Calculated properties

Task: estimate the DFT (r2SCAN) result for Sr2NiPdS4 [C2/m].
Answer: atomic volume 22.6 Å³ per atom

Task: estimate the hybrid DFT (HSE06) result for ThSi2-type yttrium disilicide (+1% biaxial strain in the (110) plane).
Answer: atomic volume 19.4 Å³ per atom
Measurements on unstrained YSi2 (P6/mmm) find a volume of 17.53 Å³/atom (diffraction).

Task: estimate the DFT (r2SCAN) result for Cu2CdGeTe4 [Fmm2].
Answer: atomic volume 28.7 Å³ per atom

Task: estimate the DFT-PBEsol result for NiMoF6 (nickel molybdenum fluoride) [R-3, #148].
Answer: atomic volume 12.7 Å³ per atom

Task: estimate the DFT (r2SCAN) result for TiHfCN [R3m].
Answer: atomic volume 11.0 Å³ per atom

Task: estimate the CHGNet 0.3.0+D3(BJ) (machine-learned potential) result for carbon diselenide [Pnma, #62] (at 8 GPa) (remark: doubtful: it relaxed to a cell whose proportions differ from the given one's by over 8%).
Answer: atomic volume 18.5 Å³ per atom

Task: estimate the PET-MAD-S 1.6 (machine-learned potential) result for indium antimonide [Cmcm, #63] (-1% biaxial strain in the (010) plane).
Answer: atomic volume 28.1 Å³ per atom
As measured, unstrained InSb (F-43m) has a volume of 33.85 Å³/atom (diffraction).

Q: What does r2SCAN+D3(BJ) give for 3R-MoS2 [R3m]?
A: The atomic volume is 17.8 Å³ per atom.
In the lab, it shows a volume of 17.68 Å³/atom (diffraction).

Task: estimate the DFT (r2SCAN) result for the Ag-Al compound Ag4Al3 [I4mm, #107].
Answer: atomic volume 16.6 Å³ per atom

Task: estimate the DFT (LDA) result for the Fe-Co-Al compound FeCoAl [P3m1, #156].
Answer: atomic volume 10.8 Å³ per atom

Q: What does rVV10 give for C12H14MnN4O14 [P-1, #2] (at 1 GPa) (remark: doubtful)?
A: The atomic volume is 9.0 Å³ per atom.
Experimentally, C12H14MnN4O14 (P-1) at ambient pressure has a volume of 9.99 Å³/atom (297 K, diffraction).

Q: What does r2SCAN+D3(BJ) give for titanium disulfide [R-3m, #166] (at 4 GPa)?
A: The atomic volume is 19.0 Å³ per atom.
In experiments on TiS2 (C2/m) at ambient pressure, the volume is 39.12 Å³/atom (diffraction).

Q: What does r2SCAN+rVV10 give for the Co-Ni compound Co5Ni [Cmmm, #65] (-0.8% uniaxial strain along [100])?
A: The atomic volume is 10.6 Å³ per atom.

Q: What does vdW-DF-C09 give for Ge5Se3Te2 [C2/m, #12] (at 1.5 GPa)?
A: The atomic volume is 23.8 Å³ per atom.

Q: What does SevenNet-0 (machine-learned potential) give for the Mo-Ni-Ga compound Mo6NiGa [Pm-3, #200]?
A: The atomic volume is 15.2 Å³ per atom.

Task: estimate the DFT-PBEsol result for Sc5Bi4S (scandium bismuth sulfide) [Immm, #71].
Answer: atomic volume 24.4 Å³ per atom

Q: What does MS2 give for LiGeBiS3 [P3m1]?
A: The atomic volume is 20.8 Å³ per atom.

Task: estimate the rVV10 result for C2H3AuClN [P21/m] (at 2 GPa).
Answer: atomic volume 12.5 Å³ per atom

Q: What does DFT (LDA) give for Mg2HgO3 (magnesium mercury oxide) [P2/m, #10]?
A: The atomic volume is 10.9 Å³ per atom.

Task: estimate the EAM (force field) result for the Au-Ag compound AuAg4 [Immm, #71].
Answer: atomic volume 16.9 Å³ per atom

Q: What does PET-OMat-S (machine-learned potential) give for the V-Ru-Mn compound VRuMn2 [P4/mmm, #123] (remark: not the ground state)?
A: The atomic volume is 13.0 Å³ per atom.

Task: estimate the EAM (force field) result for the Ni-Cu compound Ni3Cu [I4/mmm, #139].
Answer: atomic volume 11.1 Å³ per atom

Q: What does DFT-PBEsol give for GeO8Sn3 [Immm, #71]?
A: The atomic volume is 11.5 Å³ per atom.

Q: What does DFT (LDA) give for V [Im-3m] (+1% biaxial strain in the (111) plane)?
A: The atomic volume is 12.5 Å³ per atom.
When unstrained V (Im-3m) is measured, the volume is 13.86 Å³/atom (diffraction).

Task: estimate the DFT-PBEsol result for Sr2BiI [R-3m].
Answer: atomic volume 39.4 Å³ per atom

Q: What does DFT-PBEsol give for the Fe-Co-Ga compound FeCo5Ga2 [I4/mmm, #139] (+2% uniaxial strain along [100])?
A: The atomic volume is 11.4 Å³ per atom.

Task: estimate the HSE06+D3(BJ) result for C3H3IO2 [Cmce, #64].
Answer: atomic volume 13.4 Å³ per atom
In the lab, it shows a volume of 13.97 Å³/atom (213 K, diffraction).

Task: estimate the DFT-PBEsol result for the Fe-Co compound Fe3Co4 [R3, #146].
Answer: atomic volume 10.8 Å³ per atom

Q: What does PET-MAD-S 1.6+D3(BJ) (machine-learned potential) give for BrF2I3Rb2 [Cmcm, #63] (Amm2 order with 50% unlike pairs)?
A: The atomic volume is 33.0 Å³ per atom.

Task: estimate the DFT (r2SCAN) result for InSiO3 [P-31m].
Answer: atomic volume 13.5 Å³ per atom

Task: estimate the hybrid DFT (HSE06) result for V5AuC2 [Immm].
Answer: atomic volume 11.5 Å³ per atom

Q: What does DFT (r2SCAN) give for Ag7Zr6F31 (silver zirconium fluoride) [R-3, #148] (+1% uniaxial strain along [11-20])?
A: The atomic volume is 12.5 Å³ per atom.
As measured, unstrained Ag7Zr6F31 (R-3) has a volume of 12.61 Å³/atom (diffraction).